Computed values

[PBEsol] rhombohedral BaTiO3 (R3m), at 4 GPa (remark: without LO-TO splitting): highest phonon wavenumber at q = 0 (without LO–TO splitting) = 508 cm-1 [measured: BaTiO3 (R3m) at ambient pressure: highest zone-centre phonon = 522 cm⁻¹ (single crystal, Raman scattering)]
[MACE-MPA-0 (machine-learned potential)] HfZr3W4N4 (I4mm) (remark: without LO-TO splitting): highest phonon wavenumber at q = 0 (without LO–TO splitting) = 523 cm-1
[PBEsol] Li2SrTiO4 (I-42m) (remark: without LO-TO splitting): highest phonon wavenumber at q = 0 (without LO–TO splitting) = 711 cm-1
[PBEsol] Pt3Ni2Ag (P4/mmm) (remark: without LO-TO splitting): highest phonon wavenumber at q = 0 (without LO–TO splitting) = 249 cm-1
[SevenNet-0 (machine-learned potential)] Mg2HgZn5Se8 (P3m1), -1.5% [11-20] uniaxial strain (remark: without LO-TO splitting): highest phonon wavenumber at q = 0 (without LO–TO splitting) = 279 cm-1
[r²SCAN+D4] BaZnCO3F2 (P63/m) (remark: without LO-TO splitting): highest phonon wavenumber at q = 0 (without LO–TO splitting) = 1464 cm-1
[r²SCAN+D4] MgBiO3 (R-3) (remark: without LO-TO splitting): highest phonon wavenumber at q = 0 (without LO–TO splitting) = 594 cm-1
[PBEsol] Zn4Sb2IBr (I-4) (remark: without LO-TO splitting): highest phonon wavenumber at q = 0 (without LO–TO splitting) = 241 cm-1
[r²SCAN+D3(BJ)] Ba2Cd2O2SeTe (P3m1), with the lattice vectors of Ba2Zn2O2SeTe (remark: without LO-TO splitting): highest phonon wavenumber at q = 0 (without LO–TO splitting) = 541 cm-1
[PBEsol] HfPtSi (Pnma) (remark: without LO-TO splitting): highest phonon wavenumber at q = 0 (without LO–TO splitting) = 400 cm-1
[LDA] β-RbSiH3 (remark: without LO-TO splitting): highest phonon wavenumber at q = 0 (without LO–TO splitting) = 1869 cm-1
[SevenNet-0 (machine-learned potential)] Sc2RuNi (P4/mmm) (remark: without LO-TO splitting): highest phonon wavenumber at q = 0 (without LO–TO splitting) = 251 cm-1
[PBEsol] Ga7Sb5As2 (R3m), external pressure of 2 GPa (remark: without LO-TO splitting): highest phonon wavenumber at q = 0 (without LO–TO splitting) = 260 cm-1
[PBEsol] K3Br2Cl (Cmcm) (remark: without LO-TO splitting): highest phonon wavenumber at q = 0 (without LO–TO splitting) = 160 cm-1
[MACE-MPA-0 (machine-learned potential)] ordered PdGe0.5Si0.5 (Fm-3m) (remark: without LO-TO splitting): highest phonon wavenumber at q = 0 (without LO–TO splitting) = 169 cm-1
[MACE-MPA-0 (machine-learned potential)] V2Ir3In (P4/mmm) (remark: without LO-TO splitting): highest phonon wavenumber at q = 0 (without LO–TO splitting) = 267 cm-1
[r²SCAN] Cs3RbN6Br2 (P4), on the lattice of Cs3RbN6I2 (remark: without LO-TO splitting): highest phonon wavenumber at q = 0 (without LO–TO splitting) = 2091 cm-1
[PET-OMat-S (machine-learned potential)] WNi3Cu2 (P4/mmm) (remark: without LO-TO splitting): highest phonon wavenumber at q = 0 (without LO–TO splitting) = 269 cm-1
[PBEsol] Cs2H2FCl3 (Fmm2), +2.4% [100] uniaxial strain, lateral dimensions fixed (remark: without LO-TO splitting): highest phonon wavenumber at q = 0 (without LO–TO splitting) = 2619 cm-1
[r²SCAN] K2MgCdSb2 (P-4m2) (remark: without LO-TO splitting): highest phonon wavenumber at q = 0 (without LO–TO splitting) = 237 cm-1
[r²SCAN] ordered HgSe0.8Te0.2 (R3m) (remark: without LO-TO splitting): highest phonon wavenumber at q = 0 (without LO–TO splitting) = 172 cm-1
[SevenNet-0 (machine-learned potential)] PtNiGe2Si2 (R-3m) (remark: without LO-TO splitting): highest phonon wavenumber at q = 0 (without LO–TO splitting) = 250 cm-1
[PBEsol] BaWF6 (R-3m) (remark: doubtful: it relaxed to a cell whose proportions differ from the given one's by over 8%; without LO-TO splitting): highest phonon wavenumber at q = 0 (without LO–TO splitting) = 623 cm-1
[HSE06] CaGe (Cmcm) (remark: without LO-TO splitting): highest phonon wavenumber at q = 0 (without LO–TO splitting) = 227 cm-1